Calculated properties

Y3Ru (Pnma), -1% biaxial strain in the (001) plane; DFT-PBEsol; lattice constant a: 7.156 Å; lattice constant b: 8.979 Å; lattice constant c: 6.311 Å; density: 6.024 g/cm³; mean distance to the nearest neighbour: 2.740 Å; shortest distance from Y to its first shell of neighbours: 2.679 Å; vs experiment: Y3Ru (Pnma): a = 7.325, b = 9.256, c = 6.337 Å (single crystal, single-crystal X-ray diffraction, on the paper's own axes)
Mo<sub>2</sub>W<sub>2</sub>Te<sub>5</sub>SSe<sub>2</sub> (Cm); rVV10; energy of formation: -0.27 eV/atom
Sn4SSeTe2 (Pm), ε_biax = +1.6% in the (001) plane; PW91; calculated smallest direct gap: 0.825 eV
barium hexaboride (Pm-3m), biaxially strained by +1.5% in the (111) plane; DFT-PBEsol; energy relative to the unstrained cell: 4.898 meV/atom; mean in-plane stress, positive in tension: 4.767 GPa
GaInNAs (Pmm2); DFT-PBE; bulk modulus: 81 GPa
WV<sub>4</sub>TaC<sub>6</sub> (P-6), biaxially strained by -0.8% in the (0001) plane; DFT-r2SCAN; volume: 9.7 Å³/atom
gallium telluride, freestanding sheet; DFT-r2SCAN; mean electron mass: 0.28 m_e
rock-salt magnesium oxide, under uniaxial strain of +3% in the [111] direction; GW (G0W0 from PBE); calculated smallest direct gap: 6.473 eV; vs experiment: unstrained MgO (Fm-3m): band gap = 7.7 eV (direct, optical)